Simulation summary

## diaspore (AlHO2) (space group Pnma)
PBEsol results
lattice constant a: 9.411 Å
lattice constant b: 2.847 Å
lattice constant c: 4.361 Å
density: 3.410 g/cm³
mean distance to the nearest neighbour: 1.368 Å
lab value: a = 9.421, b = 2.845, c = 4.401 Å (diffraction, on the paper's own axes), density 3.4 g/cm³ (diaspore, specific gravity)

## Cd2MgTe3 (space group P3m1), -2.4% axial strain in the [11-20] direction
PBEsol results
lattice constant a: 4.594 Å
lattice constant c: 22.51 Å
density: 5.196 g/cm³
mean distance to the nearest neighbour: 2.791 Å
shortest distance from Mg to its first shell of neighbours: 2.778 Å
longest distance from Mg to its first shell of neighbours: 2.788 Å

## HfSe8Zr3 (space group R-3m), at 7.5 GPa
PBE results
lattice constant a: 4.543 Å
lattice constant c: 44.48 Å
density: 6.792 g/cm³
mean distance to the nearest neighbour: 2.775 Å
mean distance from the Se site to its 4 nearest neighbours: 2.781 Å

## Bi2Cd2Te5 (space group P-3m1), +0.75% axial strain in the [1-100] direction
rev-vdW-DF2 results
lattice constant a: 4.547 Å
lattice constant c: 17.11 Å
density: 6.984 g/cm³
mean distance to the nearest neighbour: 2.984 Å
shortest distance from Cd to its first shell of neighbours: 2.775 Å
longest distance from Cd to its first shell of neighbours: 2.776 Å

## BaCl2F2Sr (space group Imma), +1% axial strain in the [010] direction
PBE results
lattice constant a: 6.073 Å
lattice constant b: 6.184 Å
lattice constant c: 14.29 Å
density: 4.131 g/cm³
mean distance to the nearest neighbour: 2.765 Å
shortest distance from Ba to its first shell of neighbours: 2.681 Å

## Ba2ZrTiO6 (space group Fm-3m)
PBEsol results
lattice constant a: 8.142 Å
density: 6.273 g/cm³
mean distance to the nearest neighbour: 2.169 Å
shortest distance from Zr to its first shell of neighbours: 2.095 Å
longest distance from Zr to its first shell of neighbours: 2.095 Å

## KLiNb2O6 (space group R3)
PBE results
lattice constant a: 5.642 Å
lattice constant c: 14.21 Å
density: 4.168 g/cm³
mean distance to the nearest neighbour: 1.984 Å

## AgO12V7 (space group C2/m)
PBE+U results
lattice constant a: 10.40 Å
lattice constant b: 7.535 Å
lattice constant c: 7.550 Å
β of the conventional cell: 133.4 °